Simulation summary

| Formula | Symmetry | experimental value | Theory | Result |
|---|---|---|---|---|
| ordered YMg0.2Zn0.8 | P4/mmm, No. 123 | - | r²SCAN | states at the Fermi level per eV per atom of its element (Y 4d) 1.50; states at the Fermi level per eV per atom of its element (Zn 3d) 0.026 |
| C4H3CuI2N2 | P212121 | volume = 16.93 Å³/atom (293 K, diffraction) | r²SCAN+rVV10 | volume 16 Å³ per atom |
| La6N4P | Cmcm, No. 63 | - | r²SCAN | bulk modulus 84 GPa |
| Cu3SbS2 | C2/m | - | r²SCAN | electrons per atom (filled shells, Cu 3d) 9.7; band centre from the Fermi level (filled shells, Cu 3d) -2.70 eV; electrons per atom (filled shells, Sb 5s) 1.8; band centre from the Fermi level (filled shells, Sb 5s) -9.24 eV; electrons per atom (filled shells, Sb 5p) 3.3; band centre from the Fermi level (filled shells, Sb 5p) -3.28 eV |
| LaPtAgSn2 | P4/nmm | - | r²SCAN | states at Fermi level with spin-orbit coupling 0.35 per eV per atom |
| Ba3In4Sn4 | Immm, No. 71 | - | r²SCAN | unscreened plasma energy of free electrons 3.53 eV; least unscreened plasma energy over polarisations 3.00 eV; lowest plasmon 10.50 eV; plasmonic quality −ε1/ε2 at 633 nm 0.10; sunlight absorbed by an opaque piece 40 %; daylight through a 10 nm film 22 % |
| Sr7Ca5 | Cmmm | - | r²SCAN | bulk modulus 14 GPa |
| CeHo2K2S6 | C2/m, No. 12 | - | r²SCAN+rVV10 | mean Bader charge (K) 0.82 e; mean Bader charge (Ce) 1.97 e; mean Bader charge (Ho) 1.96 e; mean Bader charge (S) -1.26 e |